Simulation summary

crystal, symmetry, system, theory, remark, cell volume per atom [Å³/atom], experiment
Ga2BAlN3P, Pm, -, BLYP, -, 12.1, -
LaZnAl2Si, Fmm2, -, HISS, -, 19.3, -
AlBN2, Pmc21, -, DFT-LDA, -, 7.9, -
NiGa2S4, I-4, -, DFT (PBEsol), -, 19.6, -
tolovkite (IrSbS), P213, -, r2SCAN+D3(BJ), -, 18.4, IrSbS (Pca21): volume 18.23 Å³/atom (diffraction)
MgCrF6, R-3, -, PET-OMat-S (machine-learned potential), -, 13.2, volume 12.29 Å³/atom (diffraction)
CaZnP, C2/m, +2% strain applied along the [010] axis, PET-MAD-S 1.6+D3(BJ) (machine-learned potential), -, 20.8, -
RbLiF2, Cmcm, -, BEEF-vdW, -, 16.6, RbLiF2 (C2/c): volume 15.92 Å³/atom (diffraction)
CuAgCdGeS3Se, P1, -, PET-OMat-S (machine-learned potential), -, 22.7, -
HfGeO4, Cmmm, at 10 GPa, MS-B86bl, -, 10.6, HfGeO4 (I41/a) at ambient pressure: volume 10.34 Å³/atom (diffraction)
KLiTlSb, R3m, -, PET-OMat-S (machine-learned potential), -, 33.6, -
YP5, P21/m, +1.6% strain applied along the [010] axis, r2SCAN meta-GGA, -, 20.6, -
ZrGaInAl, Pmmm, -, PET-MAD-S 1.6 (machine-learned potential), doubtful: it relaxed to a cell whose proportions differ from the given one's by over 8%, 18.8, -
LaAu2Pb2, I4/mmm, -, MACE-MPA-0 (machine-learned potential), doubtful: it relaxed to a cell whose proportions differ from the given one's by over 8%, 27.0, -
Hf2SnSSe5, P3m1, -, rVV10, -, 25.8, -
PbSnS2, Cm, -, r2SCAN+rVV10, -, 26.1, -